First-principles data

As measured, ZnSe0.5Te0.5 (alloy, F-43m) has a band gap of 2.12 eV.
Task: estimate the PBE0@PBE result for Zn₂TeSe in P4̄m2.
Answer: calculated energy gap 2.47 eV

Q: What does PW91 give for a thin film exposing the (112̄0) face of Al₂Mg (film thickness ~7 Å, {110}-oriented with respect to the parent cubic axes)?
A: The calculated energy gap is 0.00 eV.

Q: What does RPBE give for wolframite-type TaScO₄?
A: The calculated energy gap is 3.95 eV.

Q: What does DFT-PBEsol give for the (100) surface of Ba2SnPbO6 in I4/m (11.8 Å film)?
A: The calculated energy gap is 0.28 eV.

Q: What does hybrid DFT (HSE06) give for a nanosheet of GeSSe in P3m1 (4-layer) (remark: doubtful: the step to a band edge, which was taken from another method's bands, may not hold here)?
A: The calculated energy gap is 0.23 eV.

Q: What does PBE+D3(BJ) give for a nanosheet of Hf₄S₃Se₅ in Cm (2-layer)?
A: The calculated energy gap is 0.54 eV.

Task: estimate the DFT-PBE result for a (112̄0)-oriented surface of ZnCd₂STe₂ in P3m1 (4.3 Å thick).
Answer: calculated energy gap 2.31 eV

In experiments on MoWS2Se2 (alloy, P63/mmc), the optical gap is 1.74 eV (nanostructure, UV-Vis absorbance).
Q: What does PBE0@PBE give for a nanosheet of MoWS₂Se₂ in Pm (2-layer)?
A: The calculated energy gap is 2.18 eV.

Q: What does DFT (LDA) give for the (101) surface of MnFe in P4/mmm (9.9 Å film) (remark: doubtful)?
A: The calculated energy gap is 0.00 eV.

Q: What does HSE06@PBE give for Hf₂SiGeO₈ in Immm?
A: The calculated energy gap is 3.48 eV.

Task: estimate the RPBE result for a (111)-oriented surface of SnTl₂Cl₆ in Fm3̄m (5.9 Å thick).
Answer: calculated energy gap 2.88 eV

Task: estimate the RPBE result for a sheet of Ti2N2ClBr in Pmm2 (3 layers) (remark: doubtful: the gap is so narrow that the bands may be crossed or inverted).
Answer: calculated energy gap 0.03 eV

Task: estimate the hybrid DFT (HSE06) result for a (100)-oriented surface of Bi₂Ca₂Sr₂O in Imm2 (4.8 Å thick).
Answer: calculated energy gap 0.97 eV

Task: estimate the DFT (r2SCAN) result for SnCsI₂Cl in P4/mmm.
Answer: calculated energy gap 0.49 eV

Measurements on GaAs (zincblende, F-43m) find a band gap of 1.42 eV (297 K, earlier measurement quoted from literature).
Task: estimate the revPBE+D3(BJ) result for wurtzite GaAs.
Answer: calculated energy gap 0.48 eV

Task: estimate the HSE03 result for a nanosheet of Sn₅MgO₆ in Cm (2-layer).
Answer: calculated energy gap 2.04 eV